Calculated properties

Ti$_{7}$HfSi$_{7}$Ge in Pm, #6 (at 1.5 GPa) was studied in PBE, where its average volume per atom equals 15.3 Å3/atom. Bi$_{2}$GaTl in P4/mmm, #123 (+1% biaxial strain in the (001) plane) was studied in PBEsol, where its ⟨σ$_{∥}$⟩ (tension positive) equals 0.553 GPa. Within r2SCAN, CoPt4Pd3Si8 in Pm (+2.4% uniaxial strain along [100]) is found to have a cell length a of 5.653 angstrom, a lattice parameter b of 3.474 angstrom, a cell length c of 11.93 angstrom, a mass density of 9.807 g/cc, an average nearest-neighbour interatomic distance of 2.388 angstrom and a shortest Si–X distance (X in the first shell) of 2.306 angstrom. Within PET-OMAD-S (machine-learned potential), Ti$_{5}$Hf$_{2}$N$_{7}$ in Immm, #71 is found to have a bulk modulus K of 255 GPa. Ca2FeAl2O6 in P1 was studied in PBE+U, where its average volume per atom equals 12.9 Å3/atom. Within LDA, rock-salt VN in Fm-3m (on the lattice of VO) is found to have an electronic DOS in a window of about ±0.2 eV centered on the Fermi energy of 0.863 states/eV per atom, an average v$_{F}$ of 4.361 10⁵ m/s and a maximum spin magnetic moment on a single atom of 0.000 μB. Within PBE, MgZnO2 in P3m1 (+0.8% uniaxial strain along [0001]) is found to have a frequency of the lowest Γ-point optical mode (negative values denote imaginary frequencies) of 128.6 cm⁻¹ and a one-third of the trace of the high-frequency dielectric tensor of 3.767. Within PBEsol, GaInN$_{2}$ in P3m1, #156 (+2% biaxial strain in the (0001) plane) is found to have an average volume per atom of 13.7 Å3/atom. Ru3RhN in Pm-3m was studied in r2SCAN, where its E$_{form}$ equals 0.28 eV atom⁻¹. Within HSE03, a freestanding sheet of GeSe is found to have a calculated VBM–CBM gap of 1.17 eV. NiCo$_{3}$Si$_{8}$ in Cmmm, #65 (+4.5% uniaxial strain along [100], other dimensions held) was studied in PBE, where its calculated VBM–CBM gap equals 0.00 eV. NiRu in P4/mmm, #123 was studied in PW91, where its electronic DOS in a window of about ±0.2 eV centered on the Fermi energy equals 1.338 states/eV per atom and its average v$_{F}$ equals 3.763 10⁵ m/s. Within PBEsol, PdPt$_{6}$Li in P4/mmm, #123 (-3% uniaxial strain along [001], other dimensions held) is found to have a calculated VBM–CBM gap of 0.00 eV. Within PET-MAD-S 1.6 (machine-learned potential), a freestanding sheet of NbSe$_{2}$ (-2.4% biaxial strain in its plane) is found to have a frequency of the lowest Γ-point optical mode (negative values denote imaginary frequencies) of 114.5 cm⁻¹. Bi$_{3}$Ga$_{4}$P in P$\bar{4}$3m, #215 was studied in PBE, where its average volume per atom equals 29.9 Å3/atom. NiSi in Pmmn (-2.4% biaxial strain in the (100) plane) was studied in PBEsol, where its electronic DOS in a window of about ±0.2 eV centered on the Fermi energy equals 0.280 states/eV per atom, its average v$_{F}$ equals 5.699 10⁵ m/s, its strain energy equals 6.822 meV atom⁻¹ and its ⟨σ$_{∥}$⟩ (tension positive) equals -3.621 GPa. epsilon-FeSi (+2% biaxial strain in the (111) plane) was studied in GW (G₀W₀@PBE) (remark: doubtful: the step to a band edge, which was taken from another method's bands, may not hold here), where its calculated E$_{g}$ (direct) equals 0.170 eV. When unstrained FeSi (cubic FeSi (B20), P213) is measured, the smallest direct gap is 0.07 eV (single crystal, 7 K, spectroscopic ellipsometry). Within PBE0, SnHfO$_{4}$ in P4/mmm, #123 is found to have a calculated E$_{g}$ (direct) of 3.164 eV. Within r2SCAN, NbWTe4 in P-6m2 (remark: doubtful: it includes the strain energy of another functional's geometry) is found to have an E$_{form}$ of -0.28 eV atom⁻¹. GeVCSn in P$\bar{4}$m2, #115 (on the lattice of GeSiCSn) was studied in PBEsol, where its calculated VBM–CBM gap equals 0.00 eV. Within WC, WC-type MoN in P-6m2 is found to have a D(E$_{F}$) of 0.548 states/eV per atom and an average v$_{F}$ of 6.312 10⁵ m/s. Y2CoTiO6 in Fm-3m was studied in PBEsol, where its mass density equals 5.919 g/cc, its average nearest-neighbour interatomic distance equals 2.031 angstrom, its cell length a equals 7.531 angstrom and its Y-site bond length averaged over the 12 nearest neighbours equals 2.663 angstrom. CdCrTe$_{2}$ in R3m, #160 was studied in PBEsol, where its electronic DOS in a window of about ±0.2 eV centered on the Fermi energy equals 0.529 states/eV per atom, its average v$_{F}$ equals 3.324 10⁵ m/s, its spin polarization near E$_{F}$ equals 100 % and its maximum spin magnetic moment on a single atom equals 3.603 μB. Within PBEsol, ScInAl2O6 in R3 (remark: doubtful) is found to have a m$_{h}$* (harmonic average over directions) of 4.956 m0.